Formula  Space group  Functional  Formation energy [eV/atom]  experimental value
L10 NiPt  P4/mmm  r²SCAN+rVV10  -0.13  Pt0.5Ni0.5 (alloy, Fm-3m): formation enthalpy -9.264 kJ/mol (298 K, solid solution, from solid Pt and Ni)
Rh2MnPb  Fm-3m  DFT (r2SCAN)  -0.28  -
yttrium barium copper oxide  Pmmm, No. 47  DFT (r2SCAN)  -2.06  formation enthalpy -2660 kJ/mol (solution calorimetry)
NaTi(HPO4)(PO4)  Pc, No. 7  r²SCAN+U  -2.52  -
Ag2HgO2  P43212, No. 96  DFT (r2SCAN)  -0.27  -
cubic PbTiO3  Pm-3m  DFT (r2SCAN)  -2.51  PbTiO3 (P4mm): formation enthalpy -1195 kJ/mol (298 K)
LaIr2B2  Fddd, No. 70  DFT (r2SCAN)  -0.85  -
chalcopyrite copper aluminum diselenide  -  HSE06+D3  -0.76  -
Ag2TeS3  Cc  rev-vdW-DF2  -0.05  -
SrZr5O11  Cmcm, No. 63  DFT (r2SCAN)  -3.64  -
Ba2Cd3In  Cm, No. 8  r²SCAN+rVV10  -0.45  -
Y3Ir  Pnma  DFT (r2SCAN)  -0.60  -
Ti2P  Pnma, No. 62  DFT (r2SCAN)  -1.17  -
elpasolite Cs2NaBiBr6  -  r²SCAN+rVV10  -1.56  -
Ni5InAs  P4/mmm, No. 123  DFT (r2SCAN)  -0.17  -
Ca3Pt7B2  R-3m, No. 166  DFT (r2SCAN)  -0.92  -
CsMoO2F3  Imma, No. 74  hybrid DFT (HSE06)  -2.55  -
Ag2CdGeSe4  Pna21, No. 33  DFT (r2SCAN)  -0.38  -
potassium cyanamide  C2/m, No. 12  hybrid DFT (HSE06)  -0.46  -
strontium peroxide  I4/mmm, No. 139  r²SCAN+rVV10  -2.16  formation enthalpy -153.6 kcal/mol (298 K)
NaCl-type manganese telluride  -  r²SCAN+rVV10  -0.51  MnTe (NiAs type, P63/mmc): formation enthalpy -111.3 kJ/mol
SrZn2O3  Immm, No. 71  r²SCANh  -2.08  -
Lu2Co12P7  P-6, No. 174  DFT (r2SCAN)  -0.73  -
Sc7Ga2Te2  C2/m, No. 12  r²SCAN+rVV10  -0.81  -
BaLaMgRuO6  Pc, No. 7  DFT (r2SCAN)  -2.65  -
1T-hafnium ditelluride  P-3m1, No. 164  rev-vdW-DF2  -0.81  -
Ag2GaBTe4  I-4, No. 82  hybrid DFT (HSE06)  -0.15  -
Mg2TaN3  Cmc21, No. 36  DFT (r2SCAN)  -1.27  -
SrEr2O4  Pnma, No. 62  DFT (r2SCAN)  -3.71  -
Li2Ni7Ga3  Fmmm, No. 69  DFT (r2SCAN)  -0.29  -
Ta2W2O11  R-3m  r²SCAN+D4  -2.67  -
RuP3  P-1, No. 2  hybrid DFT (HSE06)  -0.71  -